PBEsol gives w-boron nitride a lowest optical phonon at the zone centre (negative if imaginary) of 469.6 cm⁻¹, a mean electronic relative permittivity of 4.578 and a long-wavelength refractive index (mean over directions) of 2.139. As measured, BN (F-43m) has an electronic permittivity of 4.5. As measured, BN (zinc blende, F-43m) has a refractive index of 2.1 (300 K, infrared).
PET-MAD-S 1.6 (machine-learned potential) predicts that tetragonal WMoO6 (space group #129) ((110) in-plane biaxial strain of +1%) has a lowest optical phonon at the zone centre (negative if imaginary) of -219.3 cm⁻¹.